r2SCAN+SOC run on Hg3PbS3Te (Pmn2_1) finished: V/N = 28.4 Å³/atom
PBEsol run on ordered TiTaSi0.25Ge0.75 (Amm2), ε_biax = +1.2% in the (100) plane finished: V/N = 16.9 Å³/atom
HSE06 run on ordered CdS0.4Se0.6 (R3m), ε_biax = +0.5% in the (0001) plane (remark: without LO-TO splitting) finished: maximum zone-center phonon frequency (no LO-TO splitting) = 288 cm⁻¹
rVV10 run on C15 LaPt2 finished: computed bandgap energy = 0.00 eV; vs experiment: band gap 0 eV (a metal, no gap)